DFT results

At the PET-MAD-S 1.6+D3(BJ) (machine-learned potential) level, rhombohedral InGaSe2 (R3m) shows a Voigt–Reuss–Hill shear modulus of 18.12 GPa, a Young's modulus (Voigt–Reuss–Hill average) of 45.63 GPa, an elastic stiffness coefficient c11 of 82.22 GPa, an elastic stiffness coefficient c12 of 23.71 GPa, an elastic stiffness coefficient c13 of 11.76 GPa and an elastic stiffness coefficient c33 of 43.07 GPa. At the LDA level, rhombohedral Cs2O (R-3m) (-3% equibiaxial strain in (0001)) shows a V/N of 28.7 Å³ per atom. Experiment gives unstrained Cs2O (R-3m) a volume of 33.10 Å³/atom (diffraction).